Calculated properties

- HfZrCo₂Au₂Zn₂ [P4̄m2]: HSE06 (remark: doubtful: it includes the strain energy of another functional's geometry) formation energy from the elements -0.44 eV atom⁻¹
- CaO₆Br₂ [C2/c]: PBEsol G_VRH 15.03 GPa, VRH Young's modulus 39.01 GPa, Poisson's ratio (Voigt–Reuss–Hill average) 0.298, isotropic aggregate VP 3.771 km/s, polycrystalline transverse sound velocity 2.024 km/s
- Al: WC average volume per atom 16.4 Å³ per atom [lab value: volume 16.41 Å³/atom (diffraction)]
- TaW₃Se₈ [P6̄m2], +2% uniaxial deformation along [112̄0], cell otherwise fixed: HSE06+D3(BJ) density of electronic states g(E) within roughly 0.4 eV on either side of the Fermi level 0.150 states/eV per atom
- TaPCl [Cm]: r²SCAN+D3(BJ) unit-cell edge length a 16.34 Å, b-axis lattice constant 3.322 Å, lattice parameter c 6.594 Å, ρ 7.248 g/cm^3, mean NN distance 2.418 Å, ∠(a, c) of the conventional cell 108.3 degrees
- Zr3GeO8 [I-42m], -1.6% uniaxial strain along [001]: rigid-ion Morse (force field) average volume per atom 11.0 Å³ per atom [lab value: unstrained Zr3GeO8 (I-42m): volume 10.91 Å³/atom (diffraction)]
- TlSe-type InGaSe₂ [I4/mcm], initial space group I4cm: PBEsol formation energy from the elements -0.50 eV atom⁻¹
- C₅H₅I₃GaN [P2₁/c]: LDA (remark: doubtful: it includes the strain energy of another functional's geometry) formation energy from the elements -0.29 eV atom⁻¹
- ZrNb₂ReS₈ [P3m1]: r²SCAN+D3(BJ) formation energy from the elements -1.13 eV atom⁻¹
- Hf₃SSe₂Te₃ [P3m1], (0001)-plane biaxial strain: -1.6%: r²SCAN+rVV10 unit-cell edge length a 3.769 Å, lattice parameter c 19.59 Å, ρ 7.634 g/cm^3, mean NN distance 2.723 Å, shortest Hf–X distance (X in the first shell) 2.532 Å, d_max from Hf to its first coordination shell 2.850 Å
- Pb2ZnTe3 [Immm]: r2SCAN average volume per atom 31.1 Å³ per atom
- Na2CO3 [P63/mmc], -1.5% biaxial strain in the (0001) plane: LDA average volume per atom 11.3 Å³ per atom [lab value: unstrained Na2CO3 (C2/m): volume 11.56 Å³/atom (295 K, diffraction)]
- RuCo₆ [C2/m]: MACE-MPA-0 (machine-learned potential) average volume per atom 11.4 Å³ per atom
- FeCo₂Ni₂ [R3m], (0001)-plane biaxial strain: +1.5%: LDA density of electronic states g(E) within roughly 0.2 eV on either side of the Fermi level 1.379 states/eV per atom, spin polarisation in the vicinity of the Fermi level -49.09 %, largest local spin magnetic moment μ_spin 2.050 μB
- Ta2Cr2AlC3 [P63/mmc], +0.5% biaxial strain in the (0001) plane: PBEsol unit-cell edge length a 3.039 Å, lattice parameter c 22.61 Å, ρ 9.710 g/cm^3, mean NN distance 2.152 Å, shortest C–X distance (X in the first shell) 1.970 Å, d_max from C to its first coordination shell 2.215 Å
- Ti₄MoGeSi₂ [Imm2], (001)-plane biaxial strain: -1.2%: OFR2 calculated band gap 0.00 eV